Computed values

PBEsol run on Nb₆InPt (space group P4̄m2), 2 + 2 superlattice finished: formation energy from the elements = -0.23 eV/atom
MACE-MPA-0 (machine-learned potential) run on Ba₃SrBiSb (space group Imm2), 1 + 1 superlattice finished: formation energy from the elements = -0.82 eV/atom
LAK run on CsLuS₂ (space group R3̄m) finished: CBM effective mass = 0.46 m0
revPBE run on Ru₂Cu (space group P3̄m1) (remark: doubtful: it includes the strain energy of another functional's geometry) finished: formation energy from the elements = 0.22 eV/atom
LDA run on Ti2MoWSe8 (space group P-6m2), 2 + 2 superlattice finished: DOS within ~0.4 eV of EF = 0.330 states/eV per atom
PBE run on Li₂AgAuPd₂O₄ (space group Pmm2), 2 + 2 superlattice (remark: doubtful: the gap is so narrow that the bands may be inverted) finished: CBM effective mass = 0.77 m0
LDA run on TaWSi₂C₄ (space group P222₁), 2 + 2 superlattice finished: DOS within ~0.4 eV of EF = 0.539 states/eV per atom
PET-MAD-S 1.6 (machine-learned potential) run on HfTiPd₂Cd₂Zn₂ (space group Pmm2), 1 + 1 superlattice (remark: doubtful) finished: volume = 16.9 Å³/atom
PBEsol run on ScGe₂SbS₅, ultrathin sheet (remark: doubtful: it includes the strain energy of another functional's geometry) finished: formation energy from the elements = -0.72 eV/atom
vdW-DF-cx run on WSSe, sheet (remark: doubtful) finished: valence band maximum below the vacuum level = 5.24 eV
WC run on Pt₂Ni₂GeSi₃ (space group Pm) finished: DOS within ~0.4 eV of EF = 0.264 states/eV per atom
PBEsol+U run on cubic strontium titanium trioxide finished: CBM effective mass = 0.61 m0; vs expt.: electron mass = 1.5 mₑ (a cyclotron mass, at a low temperature, by quantum oscillations, on electron-doped single crystals)